Relaxed structures from a DFT study of Ca on Zr's site in Pb2ZrTiO6 (R3m)

They can include metastable forms and reference structures, such as a clean host or a free molecule. Learned potentials proposed many of the starting structures, and made any amorphous part.

A periodic cell (CaO36Pb12Ti6Zr5, charge -2), relaxed in r2SCAN with forces of up to 0.16 eV/Å left:
60
Lattice="5.7339 -6.621 -4.7477 -2.867 8.2762 -4.7477 5.7339 6.621 4.7477" pbc="T T T"
O 3.034 0.109 -7.626
O 3.952 2.609 -7.579
Ti 2.868 1.668 -6.253
O 5.648 -1.654 -5.268
O 4.393 0.964 -5.319
O 2.709 3.295 -5.268
O 4.334 5.724 -5.281
O 7.204 5.883 -5.291
O 1.427 5.925 -5.211
Pb 0.02 3.331 -4.801
Pb 5.787 3.339 -4.797
Pb 2.919 8.254 -4.757
Zr 5.666 -0.011 -3.886
Zr 2.886 4.95 -3.884
Zr 8.625 4.983 -3.879
O 0.154 1.757 -2.866
O 5.966 1.783 -2.949
O 4.34 3.942 -2.897
O 1.295 4.241 -2.853
O 7.036 4.232 -2.889
O 4.127 9.226 -2.866
O 4.102 -0.76 -2.839
O 7.167 -0.822 -2.825
O 3.147 6.66 -2.843
O 1.515 8.69 -2.773
O 7.059 8.888 -2.751
Pb 6.03 -3.405 -2.52
Pb 8.446 1.558 -2.481
Pb 0.061 6.655 -2.464
Pb 5.716 6.652 -2.465
Pb 2.803 1.691 -2.371
Ti 2.923 -1.68 -1.517
Ti 8.646 -1.669 -1.499
Ti -0.048 3.316 -1.5
Ti 5.73 3.326 -1.523
Ti 2.848 8.285 -1.497
O 4.461 2.327 -0.67
O 2.571 -0.081 -0.635
O 1.443 2.627 -0.625
O 7.247 2.622 -0.572
O 5.624 4.953 -0.561
O 4.433 7.56 -0.577
O 4.334 12.233 -0.605
O 8.413 0.031 -0.531
O 10.133 2.387 -0.487
O 1.564 7.25 -0.512
O 7.278 7.275 -0.514
O 2.73 9.877 -0.498
Pb 0.147 0.057 -0.055
Pb 8.483 4.963 -0.084
Pb 2.772 4.951 -0.034
Ca 2.948 1.646 0.87
Zr 8.647 1.64 0.863
Zr 5.691 6.644 0.854
O 7.103 5.546 1.833
O 8.617 3.401 1.878
O 2.754 3.567 1.941
O 4.135 5.879 1.908
O 4.336 10.624 1.888
Pb 5.92 3.364 2.258

A periodic cell (CaO36Pb12Ti6Zr5), relaxed in r2SCAN with forces of up to 0.13 eV/Å left:
60
Lattice="5.7339 -6.621 -4.7477 -2.867 8.2762 -4.7477 5.7339 6.621 4.7477" pbc="T T T"
O 4.047 2.341 -7.357
Pb 2.601 4.773 -7.241
Ti 2.897 1.59 -6.171
O 5.699 -1.601 -5.345
O 1.483 5.762 -5.316
O 2.679 3.281 -5.152
O 4.348 5.79 -5.178
O 7.198 5.973 -5.175
O 4.1 0.752 -5.066
Pb 5.833 3.155 -4.896
Pb 3.031 -1.69 -4.819
Pb 0.182 3.237 -4.846
Pb 8.347 8.231 -4.761
Zr 5.793 -0.03 -3.907
Zr 8.643 4.93 -3.918
Zr 2.923 4.948 -3.835
O 6.94 4.158 -2.959
O 5.71 1.752 -2.854
O 1.212 4.29 -2.902
O 2.605 6.849 -2.889
O 7.119 9.033 -2.852
O 4.372 -0.985 -2.844
O 7.33 -0.811 -2.828
O 8.401 6.607 -2.724
O 4.15 9.053 -2.695
O 4.164 4.012 -2.572
Pb 0.091 6.396 -2.561
Pb 8.723 1.469 -2.461
Pb 5.962 6.641 -2.517
Pb 2.951 1.599 -2.445
Ti 5.881 3.391 -1.594
Ti 2.843 -1.693 -1.501
Ti 8.58 -1.72 -1.486
Ti -0.016 3.26 -1.514
Ti 2.971 8.188 -1.452
O 1.519 2.693 -0.651
O 1.235 7.632 -0.682
O 2.561 9.973 -0.678
O 3.097 -0.078 -0.632
O 7.244 2.584 -0.606
O 6.96 7.531 -0.559
O 8.63 0.053 -0.518
O 10.125 2.444 -0.467
O 5.763 4.974 -0.523
Pb 5.61 -0.276 -0.422
O 4.403 2.51 -0.438
O 4.133 7.426 -0.36
O 4.359 12.436 -0.433
Pb 2.907 4.717 -0.065
O 4.934 1.709 0.695
Ca 2.69 1.559 0.89
Zr 8.417 1.614 0.884
Zr 5.798 6.575 0.902
O 8.709 3.362 1.907
O 7.36 5.762 1.9
O 5.805 8.404 1.896
O 3.089 3.5 2.014
O 4.256 10.661 1.965
O 4.313 5.873 2.053
Pb 5.597 3.416 2.26

A periodic cell (CaO36Pb12Ti6Zr5, charge +2), relaxed in r2SCAN with forces of up to 0.15 eV/Å left:
60
Lattice="5.7339 -6.621 -4.7477 -2.867 8.2762 -4.7477 5.7339 6.621 4.7477" pbc="T T T"
O 3.959 2.522 -7.453
Ti 2.884 1.642 -6.206
O 5.569 -1.617 -5.283
O 1.627 6.094 -5.32
O 4.212 0.925 -5.156
O 2.605 3.338 -5.187
O 7.217 5.986 -5.194
O 4.371 5.73 -5.149
Pb 5.867 3.187 -4.857
Pb 2.931 -1.642 -4.832
Pb 0.091 3.226 -4.829
Zr 5.708 0.021 -3.895
Zr 8.66 4.945 -3.904
Zr 2.922 4.883 -3.803
O 2.837 6.935 -2.985
O 5.92 1.836 -2.921
O 6.923 4.306 -2.857
O 1.194 4.381 -2.857
O 3.104 -3.195 -2.843
O 4.126 -0.647 -2.795
O 0.164 1.763 -2.825
O 8.58 6.655 -2.777
O 7.058 8.927 -2.797
O 6.962 -0.912 -2.558
Pb 6.009 6.69 -2.589
O 4.15 9.294 -2.583
Pb 5.676 -3.476 -2.516
Pb 2.82 1.533 -2.474
O 4.104 3.957 -2.51
Pb 0.056 6.438 -2.497
Pb 8.665 1.606 -2.442
Ti 8.735 -1.738 -1.571
Ti 5.877 3.398 -1.561
Ti 2.841 -1.623 -1.515
Ti -0.024 3.255 -1.479
Ti 3.003 8.218 -1.447
O 1.329 7.486 -0.7
O 2.516 -0.08 -0.614
O 4.499 2.148 -0.636
O 1.527 2.742 -0.595
O 2.505 9.923 -0.576
Pb 6.062 -0.596 -0.453
O 10.138 2.309 -0.489
O 7.267 2.738 -0.514
O 7.088 7.336 -0.516
O 4.408 12.206 -0.53
O 8.177 0.026 -0.405
O 5.463 4.86 -0.38
O 4.213 7.516 -0.365
Pb 2.912 4.747 -0.206
Pb 0.023 0.012 -0.017
O 5.065 1.207 0.297
Ca 2.841 1.547 0.906
Zr 8.517 1.666 0.934
Zr 5.726 6.567 0.897
O 3.077 3.548 1.923
O 7.143 5.538 1.895
O 4.239 10.567 1.958
O 4.11 6.038 2.114
Pb 5.859 3.296 2.233

A periodic cell (CaO36Pb12Ti6Zr5, charge -1, atomic moments summing to 0.9 μB), relaxed in r2SCAN with forces of up to 0.16 eV/Å left:
60
Lattice="5.7339 -6.621 -4.7477 -2.867 8.2762 -4.7477 5.7339 6.621 4.7477" pbc="T T T"
O 3.111 0.107 -7.635
O 3.869 2.648 -7.569
Ti 2.892 1.672 -6.246
O 5.553 -1.655 -5.255
O 4.377 1.001 -5.29
O 4.366 5.656 -5.28
O 7.234 5.959 -5.287
O 2.612 3.265 -5.242
O 1.473 5.985 -5.195
Pb 5.767 3.367 -4.819
Zr 5.718 0.021 -3.884
Zr 2.88 4.918 -3.897
Zr 8.628 5 -3.895
O 0.195 1.768 -2.877
O 6.029 1.826 -2.942
O 4.272 3.862 -2.892
O 6.915 4.43 -2.893
O 7.117 -0.911 -2.807
O 4.118 -0.71 -2.829
O 1.255 4.337 -2.826
O 3.349 6.665 -2.848
O 1.528 8.574 -2.813
O 6.975 8.727 -2.79
O 4.09 9.314 -2.85
Pb 6.013 -3.298 -2.547
Pb 8.562 1.586 -2.467
Pb 0.022 6.587 -2.49
Pb 2.825 1.655 -2.376
Pb 5.738 6.634 -2.371
Ti 2.934 -1.674 -1.514
Ti 8.646 -1.665 -1.503
Ti -0.025 3.321 -1.488
Ti 5.716 3.296 -1.521
Ti 2.839 8.286 -1.49
O 2.554 -0.093 -0.627
O 4.479 2.298 -0.636
O 1.461 2.676 -0.608
O 7.261 2.694 -0.573
O 5.497 4.973 -0.58
O 7.257 7.194 -0.571
O 4.469 7.628 -0.574
O 4.358 12.199 -0.609
O 8.374 0.041 -0.549
O 10.138 2.337 -0.508
O 1.594 7.211 -0.516
O 2.644 9.882 -0.495
Pb 0.098 0.036 -0.072
Pb 5.779 -0.033 -0.056
Pb 2.838 4.907 -0.053
Pb 8.587 4.962 -0.082
Pb 5.73 9.936 -0.081
Ca 2.929 1.603 0.899
Zr 8.606 1.646 0.859
Zr 5.721 6.631 0.879
O 7.112 5.519 1.834
O 8.727 3.39 1.885
O 2.848 3.557 1.947
O 4.112 5.943 1.908
O 4.268 10.578 1.898
Pb 5.886 3.352 2.246

A periodic cell (CaO36Pb12Ti6Zr5, charge +1, atomic moments summing to 0.9 μB), relaxed in r2SCAN with forces of up to 0.61 eV/Å left:
60
Lattice="5.7339 -6.621 -4.7477 -2.867 8.2762 -4.7477 5.7339 6.621 4.7477" pbc="T T T"
O 3.947 2.476 -7.409
Pb 2.733 4.806 -7.191
Ti 2.89 1.603 -6.164
O 5.595 -1.618 -5.33
O 1.485 5.854 -5.28
O 2.618 3.308 -5.186
O 4.289 5.788 -5.243
O 4.184 0.892 -5.091
O 7.174 6.025 -5.122
Pb 5.824 3.135 -4.865
Pb 2.926 -1.675 -4.804
Pb 0.135 3.251 -4.808
Pb 8.553 8.267 -4.739
Zr 5.748 -0.026 -3.892
Zr 8.661 4.928 -3.912
Zr 2.935 4.91 -3.807
O 3.037 -3.234 -2.867
O 7.245 -0.926 -2.877
O 5.912 1.772 -2.857
O 1.223 4.333 -2.857
O 6.948 4.266 -2.896
O 2.734 6.857 -2.903
O 7.06 8.905 -2.87
O 4.263 -0.806 -2.769
O 0.22 1.77 -2.843
O 8.547 6.628 -2.754
O 4.099 9.195 -2.688
O 4.208 3.955 -2.633
Pb 6.006 6.677 -2.578
Pb 8.636 1.521 -2.454
Pb 0.104 6.411 -2.525
Pb 2.783 1.508 -2.442
Ti 5.887 3.425 -1.594
Ti 2.867 -1.675 -1.483
Ti 8.687 -1.719 -1.538
Ti -0.032 3.251 -1.487
Ti 2.987 8.205 -1.445
O 1.281 7.567 -0.702
O 2.728 -0.083 -0.601
O 1.504 2.725 -0.583
O 7.282 2.715 -0.56
O 2.513 9.961 -0.647
O 8.289 0.044 -0.519
O 10.134 2.316 -0.508
O 4.412 2.386 -0.545
O 7.052 7.386 -0.549
O 4.347 12.289 -0.52
Pb 5.897 -0.416 -0.39
O 5.585 4.906 -0.433
O 4.182 7.515 -0.337
Pb 2.84 4.747 -0.071
O 4.994 1.619 0.504
Ca 2.742 1.566 0.928
Zr 8.476 1.637 0.88
Zr 5.745 6.566 0.891
O 7.259 5.654 1.872
O 4.276 10.569 1.916
O 3.171 3.511 1.984
O 4.229 5.983 2.126
Pb 5.784 3.337 2.268

A periodic cell (CaO36Pb12Ti6Zr5, charge +2), relaxed in r2SCAN with forces of up to 0.21 eV/Å left:
60
Lattice="5.7339 -6.621 -4.7477 -2.867 8.2762 -4.7477 5.7339 6.621 4.7477" pbc="T T T"
O 3.198 0.005 -7.506
O 3.815 2.622 -7.546
Ti 2.943 1.609 -6.24
O 4.442 5.534 -5.37
O 5.461 -1.657 -5.312
O 2.531 3.239 -5.26
O 7.287 6.109 -5.316
O 4.381 1.085 -5.176
O 1.548 5.957 -5.215
Pb 5.747 3.307 -4.9
Zr 5.792 -0.034 -3.931
Zr 2.894 4.844 -3.922
Zr 8.546 5.056 -3.928
O 6.462 1.844 -2.964
O 7.075 -1.125 -2.871
O 0.284 1.826 -2.897
O 4.288 3.671 -2.941
O 6.71 4.787 -2.903
O 3.616 6.556 -2.903
O 1.557 8.543 -2.869
O 6.832 8.453 -2.899
O 4.056 9.321 -2.862
O 3.125 -3.28 -2.825
O 4.172 -0.663 -2.814
O 1.19 4.377 -2.849
Pb 0.063 6.617 -2.584
Pb 5.725 -3.289 -2.549
Pb 2.878 1.542 -2.417
Pb 8.598 1.683 -2.278
Pb 5.715 6.646 -2.269
Ti 2.899 -1.673 -1.468
Ti 8.562 -1.684 -1.54
Ti 0.05 3.296 -1.502
Ti 5.691 3.348 -1.533
Ti 2.835 8.336 -1.513
O 8.261 0.124 -0.678
O 4.566 2.259 -0.654
O 4.532 7.661 -0.662
O 2.66 -0.104 -0.563
O 10.143 2.208 -0.566
O 1.445 2.721 -0.551
O 7.363 2.767 -0.638
O 7.215 7.145 -0.596
O 1.617 7.19 -0.579
O 2.569 9.926 -0.567
O 5.431 4.964 -0.526
O 4.425 12.211 -0.466
Pb 5.729 9.932 -0.168
Pb 0.066 0.042 -0.09
Pb 5.678 -0.049 -0.136
Pb 2.848 4.975 -0.129
Pb 8.626 4.968 -0.098
Zr 8.53 1.62 0.9
Ca 2.901 1.67 0.938
Zr 5.751 6.696 0.918
O 3.895 6.455 1.837
O 3.317 3.719 1.865
O 7.077 5.559 1.939
O 3.847 10.19 1.913
Pb 5.765 3.363 2.225

A periodic cell (CaO36Pb12Ti6Zr5), relaxed in r2SCAN with forces of up to 0.34 eV/Å left:
60
Lattice="5.7339 -6.621 -4.7477 -2.867 8.2762 -4.7477 5.7339 6.621 4.7477" pbc="T T T"
O 3.078 0.005 -7.518
O 3.992 2.555 -7.484
Ti 2.915 1.656 -6.215
O 5.419 -1.672 -5.334
O 2.576 3.268 -5.252
O 4.418 5.566 -5.306
O 1.521 5.917 -5.296
O 7.264 6.064 -5.274
O 4.362 1.033 -5.147
Pb 5.766 3.265 -4.853
Zr 5.75 -0.097 -3.916
Zr 2.849 4.903 -3.864
Zr 8.518 4.985 -3.902
O 3.057 -3.218 -2.871
O 7.058 -1.196 -2.869
O 6.443 1.68 -2.939
O 0.276 1.793 -2.893
O 4.275 3.762 -2.896
O 1.095 4.346 -2.902
O 6.875 4.343 -2.917
O 4.132 9.194 -2.879
O 4.116 -0.674 -2.829
O 3.119 6.59 -2.839
O 1.512 8.703 -2.836
O 7.083 8.852 -2.828
Pb 0.061 6.709 -2.556
Pb 5.687 -3.371 -2.463
Pb 5.714 6.728 -2.503
Pb 2.883 1.564 -2.415
Pb 8.585 1.679 -2.255
Ti 2.852 -1.687 -1.473
Ti 8.546 -1.683 -1.511
Ti 0.034 3.3 -1.535
Ti 5.729 3.391 -1.518
Ti 2.827 8.27 -1.534
O 4.576 2.211 -0.706
O 2.644 -0.096 -0.569
O 8.287 0.076 -0.614
O 10.132 2.201 -0.607
O 1.448 2.742 -0.589
O 7.372 2.73 -0.633
O 1.544 7.189 -0.581
O 4.424 7.607 -0.6
O 2.612 9.907 -0.586
O 5.486 4.901 -0.458
O 7.222 7.24 -0.524
O 4.418 12.194 -0.472
Pb 5.65 -0.01 -0.088
Pb 2.872 5.027 -0.117
Pb 8.573 5.006 -0.097
Pb 5.701 9.903 -0.147
Pb 0.097 0.04 -0.018
Zr 5.748 6.694 0.85
Zr 8.592 1.647 0.895
Ca 2.901 1.746 0.892
O 3.86 6.437 1.85
O 3.355 3.746 1.879
O 7.035 5.55 1.945
O 3.944 10.151 1.863
Pb 5.75 3.315 2.257

A periodic cell (CaO36Pb12Ti6Zr5, charge +2), relaxed in HSE06 with forces of up to 0.12 eV/Å left:
60
Lattice="5.7339 -6.621 -4.7477 -2.867 8.2762 -4.7477 5.7339 6.621 4.7477" pbc="T T T"
Pb 2.882 1.67 -9.47
O 3.953 2.508 -7.467
Pb 2.814 4.802 -7.217
Ti 2.907 1.647 -6.201
O 1.63 6.134 -5.355
O 5.594 -1.617 -5.284
O 4.216 0.927 -5.189
O 2.621 3.344 -5.196
O 4.349 5.732 -5.165
O 7.203 5.945 -5.231
Pb 3.219 7.674 -5.155
Pb 2.923 -1.648 -4.797
Pb 0.1 3.22 -4.777
Pb 5.913 3.181 -4.843
Zr 5.699 0.023 -3.887
Zr 8.663 4.946 -3.891
Zr 2.943 4.871 -3.8
O 5.904 1.838 -2.957
O 2.857 6.937 -3.002
O 4.081 -0.641 -2.856
O 1.216 4.377 -2.865
O 3.05 -3.19 -2.85
O 0.127 1.762 -2.835
O 6.947 4.282 -2.847
O 8.548 6.666 -2.797
O 7.06 8.935 -2.817
Pb 6.03 6.698 -2.553
O 4.157 9.293 -2.575
O 6.9 -0.875 -2.513
Pb 2.824 1.533 -2.467
O 4.125 3.968 -2.53
Pb 0.088 6.415 -2.466
Pb 8.68 1.611 -2.418
Ti 8.742 -1.759 -1.58
Ti 2.834 -1.603 -1.509
Ti -0.025 3.252 -1.458
Ti 5.89 3.405 -1.548
Ti 3.017 8.216 -1.438
O 1.35 7.476 -0.709
O 2.52 -0.071 -0.642
O 4.517 2.124 -0.648
O 1.502 2.735 -0.606
O 2.546 9.907 -0.554
O 10.122 2.336 -0.502
O 7.251 2.71 -0.533
O 7.087 7.355 -0.511
O 4.385 12.241 -0.539
O 8.182 0.016 -0.387
O 5.485 4.863 -0.398
O 4.214 7.493 -0.395
Pb 2.923 4.746 -0.186
O 5.031 1.174 0.263
Ca 2.833 1.559 0.893
Zr 8.51 1.663 0.947
Zr 5.722 6.566 0.903
O 3.003 3.562 1.909
O 7.131 5.558 1.895
O 4.257 10.596 1.947
O 4.08 6.019 2.082
Pb 5.904 3.289 2.282

A periodic cell (CaO36Pb12Ti6Zr5, charge +1, net moment 1 μB), relaxed in HSE06 with forces of up to 0.15 eV/Å left:
60
Lattice="5.7339 -6.621 -4.7477 -2.867 8.2762 -4.7477 5.7339 6.621 4.7477" pbc="T T T"
O 3.935 2.428 -7.435
Pb 2.813 4.781 -7.134
Ti 2.907 1.605 -6.155
O 5.798 -1.623 -5.315
O 1.443 5.777 -5.288
O 2.701 3.309 -5.194
O 4.243 5.858 -5.239
O 7.165 5.887 -5.216
O 4.158 0.811 -5.137
Pb 5.929 3.142 -4.869
Pb 0.208 3.249 -4.786
Pb 8.459 8.279 -4.666
Zr 5.683 -0.006 -3.886
Zr 8.709 4.939 -3.878
Zr 2.975 4.903 -3.786
O 7.035 4.164 -2.953
O 7.271 -0.764 -2.878
O 5.846 1.774 -2.893
O 1.288 4.248 -2.878
O 2.669 6.801 -2.877
O 7.046 8.979 -2.865
O 4.287 -0.962 -2.824
O 0.133 1.758 -2.848
O 8.438 6.644 -2.779
O 4.075 9.057 -2.8
O 4.32 4.044 -2.659
Pb 8.528 1.433 -2.45
Pb 0.186 6.352 -2.513
Pb 6.005 6.702 -2.511
Pb 2.615 1.481 -2.434
Ti 5.929 3.454 -1.655
Ti 8.669 -1.758 -1.516
Ti 2.942 -1.666 -1.46
Ti -0.081 3.236 -1.463
Ti 3 8.187 -1.447
O 7.263 2.579 -0.656
O 1.293 7.623 -0.697
O 2.903 -0.08 -0.616
O 1.445 2.603 -0.614
O 2.658 9.95 -0.642
O 8.453 0.02 -0.541
O 4.431 2.503 -0.473
O 5.852 4.951 -0.524
O 7.032 7.506 -0.543
O 4.307 12.4 -0.513
O 10.106 2.436 -0.449
O 4.191 7.44 -0.417
Pb 5.922 -0.37 -0.315
Pb 2.654 4.758 0.009
Pb 8.596 4.91 0.003
O 4.936 1.873 0.565
Ca 2.709 1.546 0.916
Zr 8.441 1.638 0.875
Zr 5.705 6.562 0.877
O 8.509 3.389 1.894
O 7.287 5.803 1.88
O 2.821 3.503 1.993
O 4.253 5.8 2.016
O 4.345 10.681 1.965
Pb 5.868 3.454 2.393

A periodic cell (CaO36Pb12Ti6Zr5), relaxed in HSE06 with forces of up to 0.14 eV/Å left:
60
Lattice="5.7339 -6.621 -4.7477 -2.867 8.2762 -4.7477 5.7339 6.621 4.7477" pbc="T T T"
O 4.02 2.334 -7.379
Pb 2.581 4.795 -7.203
Ti 2.925 1.6 -6.165
O 5.714 -1.609 -5.349
O 1.47 5.767 -5.336
O 2.686 3.292 -5.171
O 4.332 5.804 -5.194
O 7.184 5.954 -5.199
O 4.127 0.774 -5.092
Pb 3.028 -1.684 -4.777
Pb 5.858 3.14 -4.847
Pb 0.195 3.238 -4.801
Pb 8.335 8.228 -4.715
Zr 5.795 -0.033 -3.898
Zr 8.656 4.931 -3.914
Zr 2.942 4.94 -3.83
O 4.354 -0.974 -2.865
O 5.726 1.744 -2.868
O 6.973 4.142 -2.941
O 1.237 4.286 -2.904
O 2.612 6.842 -2.896
O 7.097 9.041 -2.867
O 7.317 -0.818 -2.842
O 8.401 6.616 -2.762
O 4.134 9.049 -2.72
O 4.203 4.019 -2.62
Pb 0.121 6.378 -2.524
Pb 5.988 6.641 -2.477
Pb 8.728 1.461 -2.431
Pb 2.949 1.595 -2.421
Ti 5.901 3.403 -1.581
Ti 2.826 -1.69 -1.482
Ti 8.57 -1.737 -1.475
Ti -0.017 3.252 -1.502
Ti 2.985 8.184 -1.447
O 1.491 2.674 -0.657
O 1.265 7.615 -0.674
O 2.578 9.962 -0.677
O 3.071 -0.087 -0.635
O 7.224 2.572 -0.607
O 6.989 7.516 -0.557
O 8.611 0.048 -0.535
O 10.115 2.454 -0.501
O 5.787 4.97 -0.534
O 4.353 12.432 -0.452
Pb 5.603 -0.272 -0.375
O 4.4 2.516 -0.447
O 4.152 7.434 -0.396
Pb 2.896 4.75 -0.004
O 4.877 1.735 0.673
Ca 2.663 1.575 0.88
Zr 8.406 1.609 0.886
Zr 5.811 6.581 0.907
O 8.686 3.366 1.894
O 7.35 5.764 1.899
O 5.812 8.4 1.885
O 4.285 10.674 1.932
O 3.059 3.516 2.007
O 4.298 5.871 2.006
Pb 5.574 3.403 2.277

A periodic cell (CaO36Pb12Ti6Zr5, charge -2), relaxed in HSE06:
60
Lattice="5.7339 -6.621 -4.7477 -2.867 8.2762 -4.7477 5.7339 6.621 4.7477" pbc="T T T"
O 4 2.548 -7.56
Ti 2.883 1.664 -6.242
O 5.7 -1.646 -5.297
O 4.343 0.886 -5.33
O 2.784 3.292 -5.29
O 4.301 5.775 -5.296
O 7.17 5.85 -5.297
O 1.399 5.851 -5.25
Pb 0.022 3.324 -4.742
Pb 5.782 3.319 -4.73
Pb 2.925 8.249 -4.696
Zr 5.67 -0.021 -3.875
Zr 2.886 4.951 -3.884
Zr 8.629 4.977 -3.873
O 4.125 -0.84 -2.871
O 7.192 -0.793 -2.853
O 5.869 1.764 -2.938
O 4.378 4.005 -2.917
O 1.326 4.162 -2.879
O 7.071 4.151 -2.915
O 3.041 6.654 -2.855
O 8.706 6.723 -2.892
O 4.194 9.111 -2.886
O 1.569 8.776 -2.776
O 7.125 8.94 -2.81
Pb 6.033 -3.429 -2.487
Pb 8.431 1.553 -2.441
Pb 0.1 6.66 -2.413
Pb 5.71 6.699 -2.417
Pb 2.796 1.701 -2.335
Ti 2.942 -1.674 -1.507
Ti 8.651 -1.693 -1.489
Ti -0.048 3.322 -1.487
Ti 5.725 3.331 -1.512
Ti 2.827 8.307 -1.486
O 4.394 2.441 -0.679
O 2.672 -0.083 -0.645
O 8.484 0.036 -0.573
O 7.2 2.548 -0.594
O 1.395 2.563 -0.638
O 5.699 4.956 -0.581
O 4.379 7.478 -0.594
O 4.29 12.326 -0.61
O 10.076 2.459 -0.526
O 1.502 7.334 -0.532
O 7.22 7.351 -0.547
O 2.827 9.893 -0.527
Pb 0.148 0.033 0.012
Pb 2.795 4.98 0.03
Pb 8.488 4.967 -0.032
Zr 8.649 1.634 0.857
Ca 2.948 1.651 0.883
Zr 5.687 6.653 0.853
O 7.126 5.611 1.821
O 8.527 3.394 1.858
O 2.717 3.569 1.946
O 4.162 5.808 1.883
O 5.803 8.388 1.857
O 4.378 10.688 1.869
Pb 5.965 3.392 2.277

A periodic cell (CaO36Pb12Ti6Zr5, charge -1, net moment 1 μB), relaxed in HSE06 with forces of up to 0.16 eV/Å left:
60
Lattice="5.7339 -6.621 -4.7477 -2.867 8.2762 -4.7477 5.7339 6.621 4.7477" pbc="T T T"
O 3.104 0.107 -7.653
O 3.873 2.631 -7.569
Ti 2.904 1.67 -6.24
O 5.588 -1.658 -5.266
O 4.351 0.968 -5.299
O 2.647 3.262 -5.259
O 4.351 5.67 -5.309
O 7.219 5.932 -5.315
O 1.453 5.959 -5.202
Pb 5.78 3.359 -4.764
Pb 2.927 8.246 -4.756
Zr 5.716 0.015 -3.876
Zr 2.891 4.91 -3.896
Zr 8.625 5.002 -3.881
O 0.16 1.77 -2.891
O 5.992 1.816 -2.942
O 4.279 3.863 -2.912
O 6.918 4.424 -2.908
O 3.369 6.652 -2.867
O 4.095 9.302 -2.879
O 7.128 -0.892 -2.832
O 4.129 -0.736 -2.844
O 1.274 4.313 -2.842
O 1.55 8.59 -2.818
O 6.961 8.713 -2.818
Pb 6.019 -3.301 -2.525
Pb 0.038 6.575 -2.454
Pb 8.553 1.569 -2.444
Pb 2.819 1.664 -2.35
Pb 5.723 6.661 -2.321
Ti 2.945 -1.672 -1.497
Ti 8.649 -1.683 -1.499
Ti -0.03 3.321 -1.471
Ti 5.713 3.3 -1.51
Ti 2.825 8.303 -1.48
O 2.605 -0.099 -0.629
O 8.411 0.038 -0.579
O 4.455 2.354 -0.639
O 1.43 2.64 -0.621
O 7.24 2.662 -0.593
O 5.519 4.983 -0.606
O 7.239 7.222 -0.591
O 4.456 7.609 -0.594
O 4.339 12.239 -0.617
O 10.118 2.369 -0.519
O 1.567 7.25 -0.539
O 2.683 9.881 -0.506
Pb 0.097 0.032 -0.031
Pb 2.833 4.92 -0.01
Pb 8.577 4.959 -0.036
Pb 5.731 9.935 -0.037
Ca 2.93 1.605 0.909
Zr 8.598 1.643 0.864
Zr 5.718 6.639 0.878
O 7.117 5.547 1.822
O 8.703 3.388 1.876
O 2.824 3.562 1.933
O 4.127 5.917 1.884
O 4.288 10.61 1.89
Pb 5.912 3.368 2.271

A periodic cell (CaO36Pb12Ti6Zr5, charge +2), relaxed in HSE06:
60
Lattice="5.7339 -6.621 -4.7477 -2.867 8.2762 -4.7477 5.7339 6.621 4.7477" pbc="T T T"
O 3.193 0.005 -7.518
O 3.817 2.602 -7.534
Ti 2.966 1.612 -6.226
O 4.436 5.534 -5.397
O 5.481 -1.667 -5.322
O 2.548 3.233 -5.259
O 7.276 6.1 -5.326
O 4.378 1.074 -5.181
O 1.538 5.931 -5.232
Pb 5.739 3.288 -4.859
Pb 2.9 -1.66 -4.805
Zr 5.801 -0.046 -3.927
Zr 2.905 4.833 -3.905
Zr 8.533 5.062 -3.912
O 6.48 1.825 -2.973
O 4.302 3.656 -2.952
O 7.078 -1.129 -2.891
O 0.288 1.848 -2.916
O 6.698 4.824 -2.902
O 3.655 6.52 -2.93
O 6.795 8.441 -2.929
O 1.557 8.537 -2.872
O 4.039 9.321 -2.903
O 3.09 -3.282 -2.837
O 4.183 -0.675 -2.83
O 1.211 4.375 -2.846
Pb 0.086 6.604 -2.556
Pb 5.709 -3.276 -2.514
Pb 2.892 1.521 -2.406
Pb 8.591 1.682 -2.261
Pb 5.716 6.659 -2.258
Ti 8.558 -1.71 -1.538
Ti 0.068 3.278 -1.472
Ti 5.686 3.356 -1.504
Ti 2.821 8.362 -1.518
Ti 2.891 -1.678 -1.439
O 8.261 0.12 -0.704
O 4.57 2.279 -0.657
O 7.356 2.765 -0.652
O 4.533 7.674 -0.692
O 2.693 -0.117 -0.571
O 10.138 2.213 -0.58
O 1.616 7.202 -0.598
O 7.21 7.165 -0.608
O 2.571 9.93 -0.6
O 1.429 2.692 -0.549
O 5.437 4.965 -0.527
O 4.407 12.228 -0.474
Pb 5.678 -0.046 -0.1
Pb 2.865 4.995 -0.096
Pb 5.762 9.941 -0.139
Pb 0.051 0.041 -0.047
Zr 8.516 1.619 0.886
Ca 2.901 1.672 0.95
Zr 5.755 6.721 0.91
O 3.896 6.506 1.801
O 3.314 3.729 1.864
O 7.076 5.594 1.934
O 3.783 10.168 1.889
Pb 5.771 3.385 2.253
